First-principles data

DFT-r2SCAN predicts that LaNi3P2 (space group C2/m) has a volume of 15 Å³/atom.
r²SCAN+rVV10 gives K2Li2TeSe (space group P4mm) a volume of 27 Å³/atom.
DFT-r2SCAN gives HfZr2Sn2 (space group P4/mbm) a volume of 23 Å³/atom.
DFT-r2SCAN predicts that Ba2Pd5Pt5 (space group Pmmm) has a volume of 19 Å³/atom.
r²SCAN+rVV10 predicts that Sr2CuZn2Sb3 (space group P63/mmc) has a volume of 26 Å³/atom.
DFT-r2SCAN gives Zr2ZnIn5 (space group Pbam) a volume of 21 Å³/atom.
DFT-r2SCAN predicts that CePaN2Te (space group I4mm) has a volume of 21 Å³/atom.
DFT-r2SCAN predicts that CaPbMo2O8 (space group P-3m1) has a volume of 18 Å³/atom.
DFT-r2SCAN gives Sr3PtGa2 (space group Pnma) a volume of 31 Å³/atom.
DFT-r2SCAN predicts that TaRhPd2 (space group P4/mmm) has a volume of 15 Å³/atom.
r²SCAN+U predicts that AlTi2O4 (space group I-4) has a volume of 11 Å³/atom.
DFT-r2SCAN gives Zr5Rh4Pd (space group P4/mmm) a volume of 18 Å³/atom.
r²SCAN+rVV10 predicts that Cs2NbSeBr5 (space group I4mm) has a volume of 34 Å³/atom.
DFT-r2SCAN predicts that CeHgSbO (space group P4/nmm) has a volume of 23 Å³/atom.
r²SCAN+rVV10 gives C12H17ClFNO (space group P21) a volume of 9 Å³/atom.
r²SCAN+U predicts that Ce3EuO4Cl4 (space group Pmm2) has a volume of 19 Å³/atom.
DFT-r2SCAN gives NbV2B (space group Cmcm) a volume of 13 Å³/atom.
r²SCAN+rVV10 predicts that NbSe2S (space group P2_1/m) has a volume of 20 Å³/atom.
r²SCAN+U gives FeIn(AsO4)2 (space group I-4m2) a volume of 11 Å³/atom.
DFT-r2SCAN predicts that Y2Zr4In3N3 (space group C2/c) has a volume of 19 Å³/atom.
r²SCAN+U+rVV10 predicts that C3H9F6N3O2V2 (space group P222_1) has a volume of 10 Å³/atom. As measured, it has a volume of 10.21 Å³/atom (93 K, diffraction).
DFT-r2SCAN gives IrSn2 (space group Cmce) a volume of 21 Å³/atom. Experiment gives IrSn2 (Fm-3m) a volume of 21.22 Å³/atom (diffraction).
r²SCAN+rVV10 gives C14H8CuF4O5 (space group P-1) a volume of 11 Å³/atom.
DFT-r2SCAN predicts that Ta3Rh4In (space group Pmma) has a volume of 16 Å³/atom.
r²SCAN+rVV10 gives NiGeSe3 (space group C2/m) a volume of 23 Å³/atom.
DFT-r2SCAN gives Y3Ru3Ge2Si (space group P-62m) a volume of 18 Å³/atom.
DFT-r2SCAN predicts that NaSr3PdO6 (space group R-3c) has a volume of 14 Å³/atom.
r²SCAN+rVV10 gives Am2Se2S (space group Cmcm) a volume of 26 Å³/atom.
r²SCAN+U+rVV10 gives V3SeCl7 (space group Cm) a volume of 23 Å³/atom.
DFT-r2SCAN predicts that MgVPt6 (space group P4/mmm) has a volume of 15 Å³/atom.
DFT-r2SCAN predicts that TiCu3Zn (space group Cmcm) has a volume of 13 Å³/atom.
DFT-r2SCAN predicts that Zr2S (space group P-3m1) has a volume of 20 Å³/atom.